Experimentally, NbO2F (alloy, Pm-3m) has a band gap of 3.1 eV (diffuse reflectance). We ran r²SCAN+SOC on NbO2F in P-1 and found that its r2SCAN+SOC band gap is 1.83 eV.

We ran DFT-HSE06 on K2SeBr4 in I4/mmm and found that its calculated energy band gap is 2.77 eV.

When C12H9ClFNO3 in P-1 is calculated with r²SCAN+rVV10 shifted to the HSE06 gap, the n_∞ is 1.85, the clamped-ion dielectric permittivity ε(∞) is 3.42, the refractive index at a wavelength of 589 nm is 1.92, the birefringence Δn at long wavelengths is 0.526, the birefringence at 589 nm is 0.624 and the Abbe coefficient is 14.

When NiGaCrO4 in P4_122 is calculated with r²SCAN+U shifted to the HSE06 gap, the direct absorption onset at α = 1 μm⁻¹ is 4.69 eV, the calculated energy difference ΔE (absorption onset minus band gap) is 0.21 eV, the direct absorption onset at α = 10 μm⁻¹ is 5.02 eV, the direct optical absorption coefficient α at λ = 589 nm is 0.00 per μm and the ideal solar cell efficiency for a 0.5 μm thick absorber with direct absorption only is 0.0 %.

We ran DFT-r2SCAN on Zr9Mo4B in P6_3/mmc and found that its Zr–B nearest-neighbor distance is 2.56 Å, its Mo–Mo nearest-neighbor distance is 2.70 Å and its Zr–Mo nearest-neighbor distance is 2.91 Å.

When Eu2Ir2GeC in Immm is calculated with DFT-r2SCAN, the maximum ρλ over the transport axes is 103 ×10⁻¹⁶ Ω m² and the current spin polarisation P is -47 %.

We ran r²SCAN+rVV10 on C17H14O6S in P-1 and found that its formation energy from the elements is -0.28 eV atom⁻¹.

We ran r²SCAN+rVV10 on Ba2AgGa in R3m and found that its absorptive part of the interband relative permittivity at 0.5 eV is 49, its absorptive part of the interband relative permittivity at 0.75 eV is 31, its absorptive part of the interband relative permittivity at 1 eV is 31, its absorptive part of the interband relative permittivity at 1.25 eV is 26, its absorptive part of the interband relative permittivity at 1.5 eV is 19 and its absorptive part of the interband relative permittivity at 2 eV is 9.1.

We ran DFT-r2SCAN on Cs2HgPdF6 in I4/mmm and found that its conduction-band effective mass parallel to the ab plane is 1.7 mₑ and its m_e* along c is 1.9 mₑ.

We ran DFT-r2SCAN on Bi6SnO12 in R-3 and found that its V_zz(Bi) is 14.4 ×10²¹ V/m², its η of the EFG at Bi is 0.91, its Bi NQCC (absolute value) is 147 MHz, its highest nuclear quadrupole resonance frequency of bismuth is 22.7 MHz, its V_zz(Sn) is 3.87 ×10²¹ V/m² and its η of the EFG at Sn is 0.00.

When TaMo6 in C2/m is calculated with DFT-r2SCAN, the maximum ρλ over the transport axes is 8.43 ×10⁻¹⁶ Ω m².

We ran DFT-r2SCAN on TaVIrPt in Pmmm and found that its mean interband ε″ (800–2500 nm) is 34.

We ran r²SCAN+U on K2SrNiF6 in Pmmn and found that its energy above the convex hull is 78 meV per atom and its D_calc is 3.42 g/cm³.

We ran r²SCAN+rVV10 shifted to the HSE06 gap on CsSrBrCl2 in P4/mmm and found that its direct absorption onset at α = 1 μm⁻¹ is 6.21 eV, its calculated energy difference ΔE (absorption onset minus band gap) is 0.23 eV, its direct absorption onset at α = 10 μm⁻¹ is 6.97 eV, its direct optical absorption coefficient α at λ = 589 nm is 0.00 per μm and its ideal solar cell efficiency for a 0.5 μm thick absorber with direct absorption only is 0.0 %.

We ran r²SCAN+rVV10 on Bi2SnS4 in C2/m and found that its formation energy from the elements is -0.39 eV atom⁻¹.

We ran DFT-r2SCAN on Pd5Zn4In in P4/mmm and found that its In 5p electron count per atom (filled states) is 2.3 and its band center ε_5p − E_F of occupied In states is -3.88 eV.